Calculated properties

HSE06 hybrid DFT gives ramsdellite-type titanium(IV) oxide (+1% biaxial strain parallel to (100)) a lattice constant a of 9.354 Å, a lattice constant b of 2.984 Å, a lattice constant c of 4.942 Å, a density of 3.846 g/cm³, a mean distance to the nearest neighbour of 1.886 Å and a shortest distance from O to its first shell of neighbours of 1.877 Å. As measured, TiO2 (Pnma) has a = 9.459, b = 2.958, c = 4.902 Å (diffraction, on the paper's own axes). As measured, unstrained TiO2 (TiO2-R (ramsdellite), Pnma) has a density of 3.87 g/cm³.

HSE06+D3 predicts that ordered Zr0.25Ti0.75Se3 (Cm, no. 8) (under uniaxial strain of +1% in the [100] direction) has a lattice constant a of 10.71 Å, a lattice constant b of 7.170 Å, a lattice constant c of 10.24 Å, a density of 5.466 g/cm³, a mean distance to the nearest neighbour of 2.455 Å and a shortest distance from Zr to its first shell of neighbours of 2.673 Å.

r2SCAN meta-GGA predicts that Hf2Ta6SiGe3 (C2) has a lattice constant a of 8.936 Å, a lattice constant b of 8.838 Å, a lattice constant c of 5.187 Å, a density of 13.69 g/cm³, a mean distance to the nearest neighbour of 2.641 Å and a β of the conventional cell of 90.04 °.

HSE06+D3 predicts that C5H4N2O3S2 (P-1, no. 2) (under 4 GPa) has a lattice constant a of 5.573 Å, a lattice constant b of 7.108 Å, a lattice constant c of 8.476 Å, a density of 2.223 g/cm³, a mean distance to the nearest neighbour of 1.229 Å and a shortest distance from N to its first shell of neighbours of 1.012 Å. In the lab, C5H4N2O3S2 (P-1) shows a = 5.833, b = 7.459, c = 9.197 Å (293 K, X-ray diffraction, on the paper's own axes).

HSE06+D3 predicts that HfSn2Se6 (R-3, no. 148) has a lattice constant a of 6.587 Å, a lattice constant c of 19.23 Å, a density of 6.134 g/cm³, a mean distance to the nearest neighbour of 2.692 Å, a shortest distance from Sn to its first shell of neighbours of 2.697 Å and a longest distance from Sn to its first shell of neighbours of 2.697 Å.

DFT (PBEsol) gives Sc3Ag3VTe8 (R-3m) a lattice constant a of 7.978 Å, a lattice constant c of 21.44 Å, a density of 6.450 g/cm³, a mean distance to the nearest neighbour of 2.842 Å, a shortest distance from Ag to its first shell of neighbours of 2.938 Å and a longest distance from Ag to its first shell of neighbours of 2.946 Å.

r2SCAN meta-GGA gives V2PdAuS4 (P312, no. 149) a lattice constant a of 5.486 Å, a lattice constant c of 15.05 Å, a density of 6.774 g/cm³, a mean distance to the nearest neighbour of 2.317 Å, a shortest distance from V to its first shell of neighbours of 2.326 Å and a longest distance from V to its first shell of neighbours of 2.340 Å.

HSE06+D3 gives C6H14Te5 (C2, no. 5) (under 3 GPa) a lattice constant a of 12.61 Å, a lattice constant b of 7.668 Å, a lattice constant c of 8.343 Å, a density of 3.899 g/cm³, a mean distance to the nearest neighbour of 1.346 Å and a mean distance from the Te site to its first shell of neighbours of 1.669 Å.

DFT (PBEsol) gives NbRu3O8 (C2/m, no. 12) (under 5 GPa) a lattice constant a of 9.152 Å, a lattice constant b of 6.004 Å, a lattice constant c of 4.592 Å, a density of 6.900 g/cm³ and a mean distance to the nearest neighbour of 1.945 Å.

r2SCAN meta-GGA predicts that SnGeSi7C3 (Cm, no. 8) has a lattice constant a of 13.49 Å, a lattice constant b of 3.440 Å, a lattice constant c of 8.400 Å, a density of 3.734 g/cm³, a mean distance to the nearest neighbour of 2.052 Å and a β of the conventional cell of 104.7 °.

HSE06+D3 gives TiSnPtS6 (R3, no. 146) a lattice constant a of 6.094 Å, a lattice constant c of 17.67 Å, a density of 4.857 g/cm³, a mean distance to the nearest neighbour of 2.404 Å, a shortest distance from Sn to its first shell of neighbours of 2.534 Å and a longest distance from Sn to its first shell of neighbours of 2.546 Å.

DFT (PBEsol) gives Ni7Sn (Fm-3m, no. 225) a lattice constant a of 7.157 Å, a density of 9.595 g/cm³, a mean distance to the nearest neighbour of 2.530 Å, a shortest distance from Sn to its first shell of neighbours of 2.530 Å and a longest distance from Sn to its first shell of neighbours of 2.530 Å.

r2SCAN meta-GGA gives cubic Laves phase lanthanum dialuminide a lattice constant a of 8.131 Å, a density of 4.766 g/cm³ and a mean distance to the nearest neighbour of 3.040 Å. Measurements on LaAl2 (Fd-3m) find a = 8.13 Å (MgCu2 type) and a density of 4.74 g/cm³ (X-ray density).

HSE06+D3 predicts that C2N4O4Te3 (C2/c, no. 15) has a lattice constant a of 14.35 Å, a lattice constant b of 9.139 Å, a lattice constant c of 9.204 Å, a density of 3.566 g/cm³, a mean distance to the nearest neighbour of 1.506 Å and a β of the conventional cell of 125.6 °.

r2SCAN meta-GGA gives YSc2Pd3 (P4/mmm, no. 123) (under 10 GPa) a lattice constant a of 3.258 Å, a lattice constant c of 9.990 Å, a density of 7.802 g/cm³, a mean distance to the nearest neighbour of 2.801 Å, a shortest distance from Sc to its first shell of neighbours of 2.756 Å and a longest distance from Sc to its first shell of neighbours of 2.805 Å.

r2SCAN meta-GGA gives Ti3Mo5 (P4/mmm, no. 123) a lattice constant a of 3.143 Å, a lattice constant c of 12.70 Å, a density of 8.252 g/cm³, a mean distance to the nearest neighbour of 2.694 Å, a shortest distance from Ti to its first shell of neighbours of 2.716 Å and a longest distance from Ti to its first shell of neighbours of 3.143 Å.

r2SCAN meta-GGA predicts that Sr2In6Si (P-3m1, no. 164) has a lattice constant a of 6.675 Å, a lattice constant c of 6.333 Å, a density of 6.064 g/cm³ and a mean distance to the nearest neighbour of 3.004 Å.

r2SCAN meta-GGA gives potassium hexachlorotantalate(IV) (K2TaCl6) (Fm-3m, no. 225) a lattice constant a of 9.868 Å, a density of 3.261 g/cm³ and a mean distance to the nearest neighbour of 2.644 Å. When it is measured, a = 9.979 Å (cubic K2PtCl6-type, 300 K, powder XRD). When K2TaCl6 (phase not stated) is measured, the density is 3.017 g/cm³.

r2SCAN meta-GGA predicts that La8Cu2Ag (C2/m) has a lattice constant a of 18.88 Å, a lattice constant b of 5.283 Å, a lattice constant c of 7.130 Å, a density of 6.617 g/cm³, a mean distance to the nearest neighbour of 2.968 Å and a β of the conventional cell of 108.1 °.

r2SCAN meta-GGA gives ordered HfSb0.5As0.25P0.25 (P-3m1, no. 164) a lattice constant a of 3.853 Å, a lattice constant c of 13.13 Å, a density of 10.46 g/cm³ and a mean distance to the nearest neighbour of 2.692 Å.

HSE06 hybrid DFT gives In2F3 (C2/m, no. 12) (-0.75% biaxial strain parallel to (001)) a lattice constant a of 15.57 Å, a lattice constant b of 4.280 Å, a lattice constant c of 6.038 Å, a density of 5.120 g/cm³, a mean distance to the nearest neighbour of 2.230 Å and a shortest distance from F to its first shell of neighbours of 2.185 Å.

r2SCAN meta-GGA gives TiCoRhSi (Cmmm, no. 65) a lattice constant a of 5.490 Å, a lattice constant b of 6.696 Å, a lattice constant c of 10.97 Å, a density of 7.833 g/cm³, a mean distance to the nearest neighbour of 2.550 Å and a shortest distance from Ti to its first shell of neighbours of 2.517 Å.

r2SCAN meta-GGA predicts that Hg3TeSe2 (Cmc2_1, no. 36) (under uniaxial strain of -2% in the [001] direction) has a lattice constant a of 13.48 Å, a lattice constant b of 7.771 Å, a lattice constant c of 7.180 Å, a density of 7.833 g/cm³, a mean distance to the nearest neighbour of 2.707 Å and a shortest distance from Se to its first shell of neighbours of 2.684 Å.

HSE06 hybrid DFT gives ordered Ba0.5Ca0.5TiO3 (Pmm2, no. 25) (-2.4% biaxial strain parallel to (100)) a lattice constant a of 3.941 Å, a lattice constant b of 5.437 Å, a lattice constant c of 5.496 Å, a density of 5.204 g/cm³, a mean distance to the nearest neighbour of 2.032 Å and a shortest distance from Ca to its first shell of neighbours of 2.482 Å.

HSE06 hybrid DFT predicts that CSi5 (R32) has a lattice constant a of 6.165 Å, a lattice constant c of 17.59 Å, a density of 2.623 g/cm³, a mean distance to the nearest neighbour of 2.028 Å, a shortest distance from C to its first shell of neighbours of 1.734 Å and a longest distance from C to its first shell of neighbours of 1.734 Å.

DFT (PBEsol) gives La2Pd4P3 (I-4m2) a lattice constant a of 4.151 Å, a lattice constant c of 19.13 Å, a density of 8.024 g/cm³ and a mean distance to the nearest neighbour of 2.545 Å.

DFT (PBEsol) predicts that B4P3As (P3m1, no. 156) has a lattice constant a of 3.226 Å, a lattice constant c of 10.70 Å, a density of 3.634 g/cm³, a mean distance to the nearest neighbour of 1.973 Å, a shortest distance from B to its first shell of neighbours of 1.958 Å and a longest distance from B to its first shell of neighbours of 2.084 Å.

r2SCAN meta-GGA predicts that Mg3VNi4 (R-3m) has a lattice constant a of 4.210 Å, a lattice constant c of 20.56 Å, a density of 5.661 g/cm³, a mean distance to the nearest neighbour of 2.471 Å, a shortest distance from Ni to its first shell of neighbours of 2.399 Å and a longest distance from Ni to its first shell of neighbours of 2.952 Å.

DFT (PBEsol) predicts that Co3CuAl2 (P3m1) (at 1.5 GPa) has a lattice constant a of 2.596 Å, a lattice constant c of 11.88 Å, a density of 7.048 g/cm³, a mean distance to the nearest neighbour of 2.449 Å, a shortest distance from Cu to its first shell of neighbours of 2.513 Å and a longest distance from Cu to its first shell of neighbours of 2.596 Å.

r2SCAN meta-GGA predicts that In3Ga4P3Sb4 (R3m) (at 4 GPa) has a lattice constant a of 4.168 Å, a lattice constant c of 72.42 Å, a density of 5.501 g/cm³, a mean distance to the nearest neighbour of 2.510 Å, a shortest distance from Ga to its first shell of neighbours of 2.329 Å and a longest distance from Ga to its first shell of neighbours of 2.609 Å.

r2SCAN meta-GGA predicts that IrNi3Ge2Si2 (Pm, no. 6) (under uniaxial strain of +2.4% in the [001] direction) has a lattice constant a of 5.269 Å, a lattice constant b of 3.368 Å, a lattice constant c of 6.033 Å, a density of 8.838 g/cm³, a mean distance to the nearest neighbour of 2.340 Å and a shortest distance from Ni to its first shell of neighbours of 2.278 Å.

DFT (PBEsol) gives In7PAs4Sb2 (R3m, no. 160) a lattice constant a of 4.369 Å, a lattice constant c of 75.07 Å, a density of 5.533 g/cm³ and a mean distance to the nearest neighbour of 2.650 Å.